With GGA-PBEsol, we obtain for Ti2CN4 [P-3m1] a mean atomic volume of 10 A^3/atom.
Calculations on NaGaGeSe₄ [I-4] with PET-OMAD-S (machine-learned potential) yield a mean atomic volume of 27 A^3/atom.
Calculations on NaAgO₂ [C2/c] with AM05 yield a mean atomic volume of 16 A^3/atom.
Calculations on Sr4Au4As3P [Imm2] (-1% biaxial strain in the (001) plane) with r²SCAN yield a mean atomic volume of 26 A^3/atom.
Calculations on ScV₃O₄Cl₄ [Fmm2] with r²SCAN+D3(BJ) yield a mean atomic volume of 17 A^3/atom.
With r²SCAN, we obtain for Ta₂Nb₄MoW₅ [I4/mmm] a mean atomic volume of 17 A^3/atom.
With optB86b-vdW, we obtain for B1 yttrium arsenide a mean atomic volume of 24 A^3/atom. As measured, it has a volume of 24.21 Å³/atom (diffraction).
Calculations on wurtzite BP [P63mc] (+2.25% biaxial strain in the (11-20) plane) with PET-OMAD-S (machine-learned potential) yield a mean atomic volume of 12 A^3/atom. In the lab, unstrained BP (F-43m) shows a volume of 11.68 Å³/atom (diffraction).